With r2SCAN meta-GGA, we obtain for LiLa2AuO2Te2 in No. 115 (+0.75% biaxial strain in the (001) plane) a cell length a of 4.271 angstrom, a unit cell dimension c of 9.606 angstrom, a volumetric mass density of 7.285 g/cm^3, a mean NN distance of 2.612 angstrom, a distance from tellurium to the closest atom in its first coordination shell of 2.803 angstrom and a d_max from Te to its first coordination shell of 2.803 angstrom.
Calculations on MgY3O in No. 221 with r2SCAN meta-GGA yield a cell length a of 4.835 angstrom, a volumetric mass density of 4.511 g/cm^3 and a mean NN distance of 2.618 angstrom.
With r2SCAN meta-GGA, we obtain for CuPtF6 in No. 148 (-1% uniaxial strain along [0001]) a cell length a of 4.969 angstrom, a unit cell dimension c of 13.61 angstrom, a volumetric mass density of 6.376 g/cm^3, a mean NN distance of 1.956 angstrom, a distance from platinum to the closest atom in its first coordination shell of 1.952 angstrom and a d_max from Pt to its first coordination shell of 1.952 angstrom.
With r2SCAN meta-GGA, we obtain for KIrS2 in No. 164 a cell length a of 3.684 angstrom, a unit cell dimension c of 6.922 angstrom, a volumetric mass density of 6.031 g/cm^3 and a mean NN distance of 2.597 angstrom.
Calculations on Mg4ZnO5 in No. 139 (-1.2% biaxial strain in the (001) plane) with r2SCAN meta-GGA yield a cell length a of 2.944 angstrom, a unit cell dimension c of 21.25 angstrom, a volumetric mass density of 4.375 g/cm^3, a mean NN distance of 2.082 angstrom, a distance from oxygen to the closest atom in its first coordination shell of 2.082 angstrom and a d_max from O to its first coordination shell of 2.159 angstrom.
With HSE06 hybrid DFT, we obtain for Pb2SnS3 in No. 71 a cell length a of 4.184 angstrom, a lattice constant b of 5.922 angstrom, a unit cell dimension c of 12.56 angstrom, a volumetric mass density of 6.717 g/cm^3, a mean NN distance of 2.939 angstrom and a distance from lead to the closest atom in its first coordination shell of 2.962 angstrom.
Calculations on NbRuRhPt in Pmmm with DFT (PBEsol) yield a cell length a of 3.796 angstrom, a lattice constant b of 3.862 angstrom, a unit cell dimension c of 3.959 angstrom, a volumetric mass density of 14.08 g/cm^3 and a mean NN distance of 2.708 angstrom.
Calculations on LiSO3F in No. 12 (+0.75% biaxial strain in the (001) plane) with r2SCAN+D3(BJ) yield a cell length a of 8.505 angstrom, a lattice constant b of 7.531 angstrom, a unit cell dimension c of 4.666 angstrom, a volumetric mass density of 2.358 g/cm^3, a mean NN distance of 1.539 angstrom and a distance from fluorine to the closest atom in its first coordination shell of 1.572 angstrom. In the lab, LiSO3F (C2/m) shows a = 8.54, b = 7.62, c = 4.98 Å (crystal structure determination, on the paper's own axes).
Calculations on CrIr in No. 51 with r2SCAN meta-GGA yield a cell length a of 4.182 angstrom, a lattice constant b of 2.671 angstrom, a unit cell dimension c of 4.588 angstrom, a volumetric mass density of 15.83 g/cm^3 and a mean NN distance of 2.566 angstrom.
With DFT (PBEsol), we obtain for SnS in No. 62 (+2.4% uniaxial strain along [001]) a cell length a of 11.05 angstrom, a lattice constant b of 3.953 angstrom, a unit cell dimension c of 4.323 angstrom, a volumetric mass density of 5.300 g/cm^3, a mean NN distance of 2.635 angstrom and a distance from sulfur to the closest atom in its first coordination shell of 2.635 angstrom. In experiments on SnS (Pnma), a = 11.2, b = 3.987, c = 4.334 Å (diffraction, on the paper's own axes). In experiments on unstrained SnS (herzenbergite, Pnma), the density is 5.22 g/cm³.
With r2SCAN meta-GGA, we obtain for In4PAs3 in No. 38 a cell length a of 4.285 angstrom, a lattice constant b of 8.568 angstrom, a unit cell dimension c of 12.11 angstrom, a volumetric mass density of 5.343 g/cm^3 and a mean NN distance of 2.604 angstrom.
With r2SCAN meta-GGA, we obtain for MnP-type PtGe (-3% biaxial strain in the (001) plane) a cell length a of 5.603 angstrom, a lattice constant b of 3.606 angstrom, a unit cell dimension c of 6.334 angstrom, a volumetric mass density of 13.89 g/cm^3, a mean NN distance of 2.468 angstrom and a distance from platinum to the closest atom in its first coordination shell of 2.468 angstrom. When PtGe (Pnma) is measured, a = 5.75, b = 3.72, c = 6.11 Å (powder, X-ray diffraction, on the paper's own axes).
Calculations on Zr2NiGe in P21/m with r2SCAN meta-GGA yield a cell length a of 5.406 angstrom, a lattice constant b of 3.738 angstrom, a unit cell dimension c of 7.587 angstrom, a volumetric mass density of 7.270 g/cm^3, a mean NN distance of 2.563 angstrom and a conventional unit cell angle β of 110.8 degrees.
Calculations on CoNiCuSn2 in No. 156 (-2% biaxial strain in the (11-20) plane) with r2SCAN meta-GGA yield a cell length a of 4.131 angstrom, a unit cell dimension c of 5.045 angstrom, a volumetric mass density of 9.159 g/cm^3, a mean NN distance of 2.473 angstrom, a distance from copper to the closest atom in its first coordination shell of 2.518 angstrom and a d_max from Cu to its first coordination shell of 2.900 angstrom.
With r2SCAN meta-GGA, we obtain for CuCdAlTe3 in No. 8 a cell length a of 14.52 angstrom, a lattice constant b of 4.367 angstrom, a unit cell dimension c of 6.240 angstrom, a volumetric mass density of 5.438 g/cm^3, a mean NN distance of 2.626 angstrom and a conventional unit cell angle β of 115.3 degrees.
Calculations on CdZnSe2 in No. 115 (+1% biaxial strain in the (001) plane) with r2SCAN meta-GGA yield a cell length a of 4.189 angstrom, a unit cell dimension c of 5.887 angstrom, a volumetric mass density of 5.396 g/cm^3, a mean NN distance of 2.522 angstrom, a distance from selenium to the closest atom in its first coordination shell of 2.481 angstrom and a d_max from Se to its first coordination shell of 2.645 angstrom.
Calculations on NiAuIn in No. 74 with r2SCAN meta-GGA yield a cell length a of 5.531 angstrom, a lattice constant b of 6.640 angstrom, a unit cell dimension c of 5.980 angstrom, a volumetric mass density of 11.21 g/cm^3, a mean NN distance of 2.627 angstrom and a distance from nickel to the closest atom in its first coordination shell of 2.627 angstrom.
With r2SCAN meta-GGA, we obtain for Sc3InN4 in No. 47 (+1.2% biaxial strain in the (010) plane) a cell length a of 3.263 angstrom, a lattice constant b of 4.520 angstrom, a unit cell dimension c of 6.494 angstrom, a volumetric mass density of 5.301 g/cm^3, a mean NN distance of 2.257 angstrom and a distance from scandium to the closest atom in its first coordination shell of 2.252 angstrom.
Calculations on Na2TaBiO6 in No. 146 (+0.8% biaxial strain in the (0001) plane) with r2SCAN meta-GGA yield a cell length a of 5.616 angstrom, a unit cell dimension c of 13.71 angstrom, a volumetric mass density of 7.073 g/cm^3, a mean NN distance of 2.066 angstrom, a distance from bismuth to the closest atom in its first coordination shell of 2.091 angstrom and a d_max from Bi to its first coordination shell of 2.092 angstrom.
With r2SCAN meta-GGA, we obtain for ScZrRh2 in No. 225 a cell length a of 6.500 angstrom, a volumetric mass density of 8.273 g/cm^3 and a mean NN distance of 2.814 angstrom.
Calculations on Rh7Ga in No. 225 with r2SCAN meta-GGA yield a cell length a of 7.598 angstrom, a volumetric mass density of 11.96 g/cm^3 and a mean NN distance of 2.686 angstrom.
Calculations on β-Si3N4 with r2SCAN meta-GGA yield a cell length a of 7.606 angstrom, a unit cell dimension c of 2.906 angstrom, a volumetric mass density of 3.201 g/cm^3, a mean NN distance of 1.732 angstrom, a distance from nitrogen to the closest atom in its first coordination shell of 1.729 angstrom and a d_max from N to its first coordination shell of 1.736 angstrom. Experimentally, it has a = 7.604 Å (β, X-ray diffraction) and a density of 3.1 g/cm³ (β, ceramic, hot-pressed).
Calculations on hexagonal diamond Si in No. 194 with r2SCAN meta-GGA yield a cell length a of 3.829 angstrom, a unit cell dimension c of 6.336 angstrom, a volumetric mass density of 2.318 g/cm^3, a mean NN distance of 2.351 angstrom, a distance from silicon to the closest atom in its first coordination shell of 2.351 angstrom and a d_max from Si to its first coordination shell of 2.369 angstrom. As measured, it has a = 3.8, c = 6.28 Å (δ, hP4, metastable, decompressed from β-Si). As measured, Si (Fd-3m) has a density of 2.3 g/cm³ (bulk).
With r2SCAN meta-GGA, we obtain for Ta4W in No. 166 a cell length a of 4.626 angstrom, a unit cell dimension c of 14.20 angstrom, a volumetric mass density of 17.18 g/cm^3 and a mean NN distance of 2.790 angstrom.
With r2SCAN meta-GGA, we obtain for ZnY2ScN in No. 123 a cell length a of 4.798 angstrom, a unit cell dimension c of 4.358 angstrom, a volumetric mass density of 5.002 g/cm^3, a mean NN distance of 2.479 angstrom and an average distance between Zn and its 12 nearest neighbours of 3.291 angstrom.
Calculations on TaIr2Cu in I4/mmm with r2SCAN meta-GGA yield a cell length a of 4.012 angstrom, a unit cell dimension c of 7.181 angstrom, a volumetric mass density of 18.07 g/cm^3, a mean NN distance of 2.692 angstrom, a distance from iridium to the closest atom in its first coordination shell of 2.692 angstrom and a d_max from Ir to its first coordination shell of 2.837 angstrom.
With r2SCAN meta-GGA, we obtain for LuCoC2 in No. 38 a cell length a of 3.435 angstrom, a lattice constant b of 4.443 angstrom, a unit cell dimension c of 5.910 angstrom, a volumetric mass density of 9.498 g/cm^3, a mean NN distance of 1.806 angstrom and a distance from carbon to the closest atom in its first coordination shell of 1.376 angstrom. When it is measured, a = 3.421, b = 4.488, c = 5.989 Å (295 K, powder X-ray diffraction, on the paper's own axes).
With r2SCAN meta-GGA, we obtain for Ag2CdSnSe4 in No. 121 (+4.5% biaxial strain in the (110) plane) a cell length a of 6.025 angstrom, a unit cell dimension c of 12.98 angstrom, a volumetric mass density of 5.394 g/cm^3, a mean NN distance of 2.627 angstrom, a distance from cadmium to the closest atom in its first coordination shell of 2.682 angstrom and a d_max from Cd to its first coordination shell of 2.756 angstrom. In the lab, unstrained Ag2CdSnSe4 (orthorhombic, Cmc21) shows a density of 5.821 g/cm³ (calculated from X-ray cell).
Calculations on Mg2CdHg4S7 in R3m (+1% biaxial strain in the (0001) plane) with HSE06 hybrid DFT yield a cell length a of 4.180 angstrom, a unit cell dimension c of 70.03 angstrom, a volumetric mass density of 5.584 g/cm^3, a mean NN distance of 2.522 angstrom, a distance from cadmium to the closest atom in its first coordination shell of 2.552 angstrom and a d_max from Cd to its first coordination shell of 2.560 angstrom.
With r2SCAN meta-GGA, we obtain for K2Ag2ThS4 in No. 12 a cell length a of 15.10 angstrom, a lattice constant b of 4.173 angstrom, a unit cell dimension c of 7.724 angstrom, a volumetric mass density of 4.778 g/cm^3, a mean NN distance of 2.751 angstrom and a conventional unit cell angle β of 110.9 degrees.
With r2SCAN meta-GGA, we obtain for Ga7N2P2As3 in No. 160 (-0.75% biaxial strain in the (0001) plane) a cell length a of 3.723 angstrom, a unit cell dimension c of 64.58 angstrom, a volumetric mass density of 5.160 g/cm^3, a mean NN distance of 2.207 angstrom, a distance from gallium to the closest atom in its first coordination shell of 1.943 angstrom and a d_max from Ga to its first coordination shell of 2.439 angstrom.
With r2SCAN meta-GGA, we obtain for SrSn2Te3 in No. 12 a cell length a of 7.951 angstrom, a lattice constant b of 13.86 angstrom, a unit cell dimension c of 4.595 angstrom, a volumetric mass density of 5.687 g/cm^3, a mean NN distance of 3.213 angstrom and an average distance between Te and its 6 nearest neighbours of 3.255 angstrom.